Experiment gives SnO2 (P42/mnm) a band gap of 3.5 eV (n-type electrode). At the PBE+D3(BJ) level, SnO₂ [P6₂22] shows a calculated lowest direct bandgap of 1.787 eV.

According to PBEsol, AlGa₂PAs₂ [Pm] ((001) biaxial strain, ε = +1%) has a calculated lowest direct bandgap of 1.044 eV.

According to revPBE+D3, GaSBr [Pmmn] has a calculated lowest direct bandgap of 1.480 eV.

At the LAK level, TiZrBa₂O₆ [P4/mmm] ((100) biaxial strain, ε = +2%) shows a calculated lowest direct bandgap of 2.788 eV.

At the r2SCAN level, Si11GeN16 [P1] (-2% uniaxial strain along [001]) shows a calculated lowest direct bandgap of 5.189 eV.

At the SCAN level, PtSr₂TeO₆ [I4/m] shows a calculated lowest direct bandgap of 0.184 eV.

At the HSE06@PBE level, ZnMgGeO₄ [I2₁2₁2₁] (-1.2% [010] uniaxial strain) shows a calculated lowest direct bandgap of 4.247 eV.

As measured, ZrO2 (P21/c) has a smallest direct gap of 5.3 eV (monoclinic, electron energy loss spectroscopy). According to PBE, baddeleyite (ZrO₂) has a calculated lowest direct bandgap of 3.636 eV.

According to PBE0, CdY₂S₄ thiospinel ((001) biaxial strain, ε = +1.5%) has a calculated lowest direct bandgap of 2.820 eV.

At the PBE0 level, Hg₃SSeTe [P3m1] (remark: doubtful: the k-mesh, or the interpolation on it, may be too coarse) shows a calculated lowest direct bandgap of 0.669 eV.

Experiment gives TiSrO3 (cubic perovskite) a smallest direct gap of 3.75 eV (298 K, Gamma-Gamma). According to HSE03, TiSrO₃ [Imma] has a calculated lowest direct bandgap of 3.156 eV.

According to rVV10, PbRbI₂Br [P4/mmm] (at 3 gigapascals) has a calculated lowest direct bandgap of 1.002 eV.

According to WC, LaYAl2O6 [I-42m] has a calculated lowest direct bandgap of 3.629 eV.

At the PBEsol level, Cs4As3Cl3 [Cm] (+1% biaxial strain in the (001) plane) shows a calculated lowest direct bandgap of 0.463 eV.

According to HSE06@PBE, MgZnSSe [R3m] has a calculated lowest direct bandgap of 2.989 eV.

According to PBEsol, SiGe [Cm] (-1.2% [010] uniaxial strain) has a calculated lowest direct bandgap of 0.515 eV.